{"compound": "monoclinic Na2ZrSe3", "space_group": "No. 12", "method": "hybrid DFT (HSE06)", "theoretical band gap [eV]": 2.12}
{"compound": "Ag2HgGeTeS3", "space_group": "P1", "method": "hybrid DFT (HSE06)", "theoretical band gap [eV]": 1.45}
{"compound": "chalcopyrite ZnSiAs2", "system": "start: r²SCAN", "method": "GW (G₀W₀@r²SCAN)", "theoretical band gap [eV]": 1.93, "experimental value": "band gap 1.7 eV"}
{"compound": "TlLaTiO4", "space_group": "P4/nmm", "method": "G0W0 with spin-orbit coupling", "theoretical band gap [eV]": 3.78}
{"compound": "monoclinic Sr2Ca(BO3)2", "space_group": "No. 12", "method": "hybrid DFT (HSE06)", "theoretical band gap [eV]": 5.69}
{"compound": "Ca3PtIn3Ge2", "space_group": "P-62m", "method": "DFT (r2SCAN)", "theoretical band gap [eV]": 0.00}
{"compound": "Ag2CdZn", "space_group": "P4/mmm", "method": "DFT (r2SCAN)", "theoretical band gap [eV]": 0.00}
{"compound": "hexagonal NaNbO2", "space_group": "No. 194", "method": "r²SCANh", "theoretical band gap [eV]": 2.29}
{"compound": "PbLa3O6", "space_group": "C2/c", "method": "hybrid DFT (HSE06)", "theoretical band gap [eV]": 2.65}
{"compound": "monoclinic KYGeS4", "space_group": "No. 4", "method": "DD-r²SCANH with spin-orbit coupling", "theoretical band gap [eV]": 4.38, "experimental value": "band gap 3.15 eV"}
{"compound": "rock salt BaO", "system": "start: r²SCAN", "method": "GW (G₀W₀@r²SCAN)", "theoretical band gap [eV]": 3.85, "experimental value": "band gap 3.8 eV (cubic, 300 K)"}
{"compound": "beta-Mg3As2", "space_group": "No. 164", "method": "hybrid DFT (HSE06)", "theoretical band gap [eV]": 1.53, "experimental value": "Mg3As2 (cubic, Ia-3): band gap 2.6 eV"}
{"compound": "tetragonal ZnIn2GeP4", "space_group": "No. 121", "method": "hybrid DFT (HSE06)", "theoretical band gap [eV]": 1.74}
{"compound": "Sc5Pd4Si6", "space_group": "Immm", "method": "r²SCAN+rVV10", "theoretical band gap [eV]": 0.00}
{"compound": "orthorhombic BiScS3", "space_group": "No. 62", "method": "hybrid DFT (HSE06)", "theoretical band gap [eV]": 2.17}
{"compound": "monoclinic Ca2BiF", "space_group": "No. 14", "method": "DFT (r2SCAN)", "theoretical band gap [eV]": 1.52}